First-principles data

We ran AM05 on calomel (HgCl) (remark: without LO-TO splitting) and found that its highest phonon wavenumber at q = 0 (without LO–TO splitting) is 284 cm-1. In the lab, it shows a highest zone-centre phonon of 279 cm⁻¹ (Raman and infrared spectroscopy).

We ran revPBE+D3 on B2 MgAg (space group Pm$\bar{3}$m, cubic) and found that its K$_{0}$ is 78 GPa. Experimentally, it has a bulk modulus of 66 GPa.

We ran PBEsol on Cu2 O5 S2 Sc2 Sr3 (space group I4/mmm, tetragonal) and found that its cell length a is 4.041 angstrom and its c is 25.603 angstrom. Experimentally, it has a = 4.076, c = 25.985 Å (diffraction).

When schreibersite (Fe$_{3}$P) is calculated with AM05, the cell length a is 8.875 angstrom and the c is 4.311 angstrom. In experiments on it, a = 9.1, c = 4.45 Å (tetragonal).

We ran r2SCAN on Ba1 In2 La2 S7 (space group Pbam, orthorhombic) and found that its heat of formation is -1.83 eV/atom.

We ran r²SCAN+D4 on Cr1 Na1 O6 Si2 (space group C2/c, monoclinic) and found that its heat of formation is -2.82 eV/atom.

We ran revTPSS on ulexite (NaCaB$_{5}$O$_{6}$(OH)$_{6}$·5H$_{2}$O) and found that its second-order elastic constant C$_{33}$ is 58.3 GPa, its second-order elastic constant C$_{44}$ is 16.0 GPa and its second-order elastic constant C$_{66}$ is 10.9 GPa.

We ran r²SCAN+D4 on Al4 B14 Ba6 O33 (space group P$\bar{1}$, triclinic) and found that its calculated band gap is 5.20 eV.